DFT results

LDA gives the Cu-In-Bi compound CuIn2Bi in R3m an electronic DOS in a window of about ±0.2 eV centered on the Fermi energy of 0.440 states/eV per atom and an average Fermi velocity of 9.054 10⁵ m/s.
r²SCAN predicts that rock-salt CuO has an electronic DOS in a window of about ±0.2 eV centered on the Fermi energy of 0.723 states/eV per atom, an average Fermi velocity of 4.687 10⁵ m/s, a G_VRH of 41.29 GPa, an E_VRH of 116.1 GPa, an elastic stiffness coefficient c11 of 238.2 GPa and an elastic stiffness coefficient c12 of 187.9 GPa. Experiment gives CuO (C2/c) a shear modulus of 47 GPa (polycrystal, measured elastic data extrapolated to full density) and a Young's modulus of 125 GPa (polycrystal, measured elastic data extrapolated to full density).
rMS-RPBEl gives the Sc-Mn-Pt compound ScMnPt4 in F-43m an electronic DOS in a window of about ±0.2 eV centered on the Fermi energy of 0.626 states/eV per atom, a near-E_F spin polarization of -33.61 % and a maximum local spin moment of 4.292 Bohr magnetons.
vdW-DF-cx gives the Co-Pd-Ni compound Co2Pd3Ni3 in Pmmm an electronic DOS in a window of about ±0.2 eV centered on the Fermi energy of 1.506 states/eV per atom, a near-E_F spin polarization of -77.99 % and a maximum local spin moment of 1.832 Bohr magnetons.
rMS-RPBEl gives PdNiPtSi2 (palladium nickel platinum silicide) in Pmc21 an electronic DOS in a window of about ±0.2 eV centered on the Fermi energy of 0.145 states/eV per atom.
GGA-PBEsol predicts that Ba2InP2 (barium indium phosphide) in Cmc21 (+0.5% biaxial strain in the (001) plane) (remark: doubtful) has an electronic DOS in a window of about ±0.2 eV centered on the Fermi energy of 0.328 states/eV per atom.
r²SCAN predicts that the Fe-Al compound Fe3Al in Fm-3m has an electronic DOS in a window of about ±0.2 eV centered on the Fermi energy of 0.945 states/eV per atom, an average Fermi velocity of 3.041 10⁵ m/s, a near-E_F spin polarization of -64.77 % and a maximum local spin moment of 2.666 Bohr magnetons. In the lab, it shows an ordered moment of 2.14 μB (D03, for Fe, the other Fe site, not Fe1).
BEEF-vdW gives CaGe2P2 in R-3m an electronic DOS in a window of about ±0.2 eV centered on the Fermi energy of 0.059 states/eV per atom.
GGA-PBEsol predicts that the Hf-Rh compound HfRh in P4/mmm has an electronic DOS in a window of about ±0.2 eV centered on the Fermi energy of 0.948 states/eV per atom and an average Fermi velocity of 5.083 10⁵ m/s.
r²SCAN predicts that Hf4N in Cmce (at 2.5 GPa) has an electronic DOS in a window of about ±0.2 eV centered on the Fermi energy of 0.474 states/eV per atom.
r²SCAN predicts that the Ba-Al-Bi compound Ba2AlBi5 in I4mm has an electronic DOS in a window of about ±0.2 eV centered on the Fermi energy of 0.604 states/eV per atom, a G_VRH of 11.00 GPa, an E_VRH of 29.32 GPa, an elastic stiffness coefficient c11 of 55.82 GPa, an elastic stiffness coefficient c12 of 16.71 GPa and an elastic stiffness coefficient c13 of 23.51 GPa.
LAK gives the Mg-Ni-Sn compound MgNi5Sn in P4/mmm an electronic DOS in a window of about ±0.2 eV centered on the Fermi energy of 0.982 states/eV per atom.
GGA-PBEsol gives SmAg2Ge2 (samarium silver germanide) in I4/mmm an electronic DOS in a window of about ±0.2 eV centered on the Fermi energy of 2.358 states/eV per atom, a near-E_F spin polarization of 88.27 % and a maximum local spin moment of 5.419 Bohr magnetons.
r2SCAN+SOC gives SnHfMoS6 (tin hafnium molybdenum sulfide) in P3m1 an electronic DOS in a window of about ±0.2 eV centered on the Fermi energy of 0.195 states/eV per atom.
GGA-PBEsol gives Zr3In2 in R-3m (at 2 GPa) an electronic DOS in a window of about ±0.2 eV centered on the Fermi energy of 1.007 states/eV per atom.
LDA predicts that Cu5SnSi (copper tin silicide) in P4/mmm (-1% uniaxial strain along [110]) has an electronic DOS in a window of about ±0.2 eV centered on the Fermi energy of 0.289 states/eV per atom.
GGA-PBEsol gives the Mg-Pt-Ni-In compound MgPtNiIn in F-43m (-1% uniaxial strain along [111]) an electronic DOS in a window of about ±0.2 eV centered on the Fermi energy of 0.507 states/eV per atom, an average Fermi velocity of 6.704 10⁵ m/s, a ΔE vs. the undeformed cell of 1.040 meV/atom and a longitudinal stress in uniaxial tension (+) or compression (−) of -2.060 GPa.
r²SCAN gives LaCoPtSi2 (lanthanum cobalt platinum silicide) in P4/nmm (spins ferromagnetic) an electronic DOS in a window of about ±0.2 eV centered on the Fermi energy of 0.506 states/eV per atom, a near-E_F spin polarization of 2.08 % and a maximum local spin moment of 0.832 Bohr magnetons.
GGA-PBEsol gives ScOs2Ge2 (scandium osmium germanide) in I4/mmm an electronic DOS in a window of about ±0.2 eV centered on the Fermi energy of 0.676 states/eV per atom, a G_VRH of 48.55 GPa, an E_VRH of 133.2 GPa, an elastic stiffness coefficient c11 of 226.3 GPa, an elastic stiffness coefficient c12 of 119.6 GPa and an elastic stiffness coefficient c13 of 156.3 GPa.
GGA-PBEsol predicts that Lu5Ru4In in P4/mmm (on the lattice of Sc5Ru4In) has an electronic DOS in a window of about ±0.2 eV centered on the Fermi energy of 0.602 states/eV per atom, a G_VRH of 68.43 GPa, an E_VRH of 182.4 GPa, an elastic stiffness coefficient c11 of 282.1 GPa, an elastic stiffness coefficient c12 of 140.8 GPa and an elastic stiffness coefficient c13 of 143.5 GPa.
GGA-PBEsol gives Nb4P5 (niobium phosphide) in I4/m an electronic DOS in a window of about ±0.2 eV centered on the Fermi energy of 0.546 states/eV per atom.
PBEsol+SOC gives the Fe-Ir compound FeIr3 in P63/mmc (on the lattice of WIr3) an electronic DOS in a window of about ±0.2 eV centered on the Fermi energy of 1.237 states/eV per atom, a maximum local spin moment of 2.635 Bohr magnetons and a magnitude of the largest atomic orbital magnetic moment of 0.132 Bohr magnetons.
r2SCAN+rVV10 predicts that V2GaC MAX phase has an electronic DOS in a window of about ±0.2 eV centered on the Fermi energy of 0.560 states/eV per atom.
WC gives the W-Ru-Ti compound W3Ru4Ti in I4/mmm (on the lattice of Nb3Ru4Ti) an electronic DOS in a window of about ±0.2 eV centered on the Fermi energy of 0.815 states/eV per atom.